Formula  Symmetry  System  experiment  Theory  Remark  Result
Ba2 Cu1 F1 O2  R-3m, No. 166  -  -  LDA+U  -  volume 20.3 Å³/atom
Mo1 Te4 Ti1  P-6m2, No. 187  -  -  rVV10  without LO-TO splitting  highest zone-center phonon 269 cm-1
calcium selenate  Pmn2_1, No. 31  -  -  CAM-B3LYP  -  calculated smallest direct gap 9.534 eV
Al1 As3 In5 N3  P3m1, No. 156  -  -  PET-OMat-S (machine-learned potential)  without LO-TO splitting  highest zone-center phonon 506 cm-1
spinel zinc gallate  Fd-3m, No. 227  -  thermal conductivity 22.1 W/(m K) (single crystal, 295 K, laser flash diffusivity)  r2SCAN  -  mean lattice thermal conductivity at 300 K 25.39 W/(m K); mean lattice thermal conductivity at 300 K with a single isotope of each element 25.83 W/(m K)
Be1 Se3 Te2 Zn4  Imm2, No. 44  -1% axial strain in the [010] direction  -  PBEsol  -  volume 23.2 Å³/atom
La3 O8 Y1  Cm, No. 8  lattice parameters set to YLu3O8 values  -  HSE06  -  mean distance to the nearest neighbour 1.940 Å; mean distance from the La site to its 7 nearest neighbours 2.332 Å
Sc4GaAlN6  Amm2  -  -  HSE06  -  formation energy -1.54 eV/atom
Ga1 In2 N4 Sc1  C2/m, No. 12  -  -  MS0  -  volume 11.6 Å³/atom
B1 Pt1 Rh2 Y1  P4/mmm, No. 123  -  -  PET-OMat-S (machine-learned potential)  -  lowest optical phonon at the zone centre (negative if imaginary) 83.07 cm⁻¹
Cd2 S2 Se2 Ti1  Fmm2, No. 42  -  -  r2SCAN  -  lowest optical phonon at the zone centre (negative if imaginary) 42.93 cm⁻¹
Ir1 Pt1 Rh1 Ti1  Pmmm, No. 47  -  -  rev-vdW-DF2  -  density of states within about 0.4 eV of the Fermi level 0.544 states/eV per atom
Au1 Pd3  I4/mmm, No. 139  -0.75% equibiaxial strain in (100)  -  LDA (VWN)  -  calculated band gap 0.00 eV
Ag2 Ca1 S2  P-3m1, No. 164  -  -  PBEsol  doubtful  static dielectric constant 15.7
Fe1 In1  Pm-3m, No. 221  -  -  SevenNet-0 (machine-learned potential)  -  volume 16.5 Å³/atom
C2 Cu1 K1  C2/m, No. 12  -  -  r2SCAN+D4  -  calculated band gap 1.81 eV
O9 Sn1 Sr3 Ti2  P-3m1, No. 164  -3.6% axial strain in the [11-20] direction  -  G0W0+BSE  -  binding energy of the lowest direct exciton 0.580 eV; energy of the lowest bright exciton 4.121 eV; refractive index at 589 nm with excitons 2.265
HfZrS2Te2  Cm  +1% biaxial strain in the (100) plane  -  r2SCAN+D3(BJ)  -  lattice constant a 14.01 Å; lattice constant b 3.864 Å; lattice constant c 6.639 Å; density 5.923 g/cm³; mean distance to the nearest neighbour 2.659 Å; shortest distance from S to its first shell of neighbours 2.518 Å
Ba2SeS2  C2/m  -  -  M06-2X  -  calculated band gap 4.48 eV
Cl1 Cs1 H1 O1 Rb1  P1, No. 1  +0.75% equibiaxial strain in (001)  -  GAM  -  volume 29.0 Å³/atom
Pb2Sn3HgS6  Cm  -  -  r2SCANh  -  calculated band gap 1.13 eV
Ag2 Li1 Nb1 S1 Se3  Cm, No. 8  -  -  r2SCAN  -  formation energy -0.76 eV/atom
Rb4Br3I  Cmmm  -  -  PET-MAD-S 1.6 (machine-learned potential)  -  shear modulus (Hill average) 6.96 GPa; Young's modulus (Hill average) 17.45 GPa; Poisson's ratio (Hill average) 0.254; longitudinal speed of sound in a polycrystal 2.511 km/s; transverse speed of sound in a polycrystal 1.442 km/s; elastic Debye temperature 135.1 K
Al1 Ga1 In2 O6  P-6m2, No. 187  -  -  PBEsol+D3(BJ)  doubtful: it includes the strain energy of another functional's geometry  formation energy -2.11 eV/atom
Pt3 Y2 Zn1  R-3m, No. 166  -  -  HSE06  -  lowest optical phonon at the zone centre (negative if imaginary) 48.01 cm⁻¹
CrC2  P6/mmm  -  -  r2SCAN  not the ground state  density 5.235 g/cm³; mean distance to the nearest neighbour 1.841 Å; lattice constant a 2.563 Å; lattice constant c 4.239 Å; mean distance from the C site to its 3 nearest neighbours 1.480 Å
Au2 Cu1 Mg3  Cmmm, No. 65  -  -  v2-sregTM  -  density of states within about 0.2 eV of the Fermi level 0.284 states/eV per atom
carbonyl sulfide  R3m, No. 160  under 3 GPa pressure  -  MACE-MPA-0+D3(BJ) (machine-learned potential)  -  lowest optical phonon at the zone centre (negative if imaginary) 101.8 cm⁻¹
Mn5 Pt1  Cmmm, No. 65  -  -  PBEsol  doubtful  volume 11.8 Å³/atom
Al1 N4 Sc2 Y1  R-3m, No. 166  -0.8% equibiaxial strain in (10-10)  -  r2SCAN+D3(BJ)-ATM  -  calculated band gap 0.50 eV
Cu4 S3 Se3 Zr2  Cm, No. 8  -1.5% equibiaxial strain in (001)  -  PET-MAD-S 1.6 (machine-learned potential)  -  lowest optical phonon at the zone centre (negative if imaginary) -25.81 cm⁻¹
Ag1 La1 Mg2  F-43m, No. 216  -  -  SevenNet-l3i5 (machine-learned potential)  -  formation energy -0.19 eV/atom